Simulation summary

SCAN gives CaGeO₃ (#140) (remark: doubtful: it includes the strain energy of another functional's geometry) a ΔH_f of -2.52 eV per atom. When CaGeO3 (P-1) is measured, the formation enthalpy is -1280 kJ/mol (298 K, thermochemical tables).

r²SCAN predicts that BaSr₃V₂O₈ (#38) has an avg. distance from Ba to its 9 NNs of 2.716 Å.

MS-PBEl gives Zr substituting for Fe in Fe3Ge (Pm-3m) (4.17% Zr) a DOS within ~0.4 eV of E_F of 0.596 states/eV per atom, a spin polarisation near the Fermi level of -7.67 %, a total magnetization of the cell of 51.74 μ_B and a max. atomic spin moment m_s of 2.493 μ_B.

r²SCAN predicts that BaMn₂C₂ (#139) has a DOS within ~0.2 eV of E_F of 0.477 states/eV per atom, a spin polarisation near the Fermi level of -28.92 % and a max. atomic spin moment m_s of 1.524 μ_B.

WC predicts that a neutral copper-site vacancy (V_Cu) in Cu₂MoTe₄ (#82) (35-atom cell, from the pure elements) (remark: doubtful: it includes the strain energy of another functional's geometry) has a formation energy of 0.61 eV.

PBEsol predicts that Nb₅Fe (#65) has a magnetic moment per atom of 0.04 μB per atom.

PBEsol gives a neutral palladium-site vacancy (V_Pd) (6-fold site) in Pd₅Se₈ (#119) (26-atom cell) (remark: doubtful: it relaxed to a cell whose proportions differ from the given one's by over 8%) a DOS within ~0.4 eV of E_F of 0.486 states/eV per atom.

HSE06 gives CoZnSn(010) surface (#40) (8.1 Å film) (remark: doubtful: it includes the strain energy of another functional's geometry) a γ_surf of 0.20 J/m².

HSE06 predicts that a freestanding sheet of HfS₂Br₂ has an ionization potential of 6.75 eV.

PBEsol predicts that neutral interstitial tin (Snᵢ) in Sn₂Ge₁₃Si (#8) (32-atom cell) (remark: doubtful: it relaxed to a cell whose proportions differ from the given one's by over 8%) has a DOS within ~0.4 eV of E_F of 0.144 states/eV per atom.

PET-OMat-S (machine-learned potential) gives a neutral Mn vacancy in Mn2SCl2 (C2/m) (30-atom cell, from the pure elements) (remark: doubtful: it includes the strain energy of another functional's geometry) a formation energy of 0.95 eV.

r²SCAN gives La₂Pt₂SbP(112̄0) surface (#156) (4.4 Å film) an ionization potential of 3.37 eV.

r2SCAN+SOC predicts that BaHfAs₂(112̄0) surface (#166) (4.0 Å film) has a theoretical direct band gap of 1.308 eV.

HSE06 predicts that carbon substituting for nitrogen (C_N) in Mn₃N₂ (#123) (1 in 16) has a total magnetization of the cell of 0.253 μ_B and a max. atomic spin moment m_s of 3.829 μ_B.

r2SCAN+rVV10 predicts that iron substituting for ruthenium (Fe_Ru) in MgRu₂Ge₂ (#127) (1 in 12) has a ΔE_sub of 1.22 eV.

PBEsol predicts that Mg₆MnGa₂(101̄0) surface (#189) (6.9 Å film) (remark: not the ground state) has a DOS within ~0.2 eV of E_F of 0.704 states/eV per atom, a spin polarisation near the Fermi level of -37.84 % and a max. atomic spin moment m_s of 3.495 μ_B.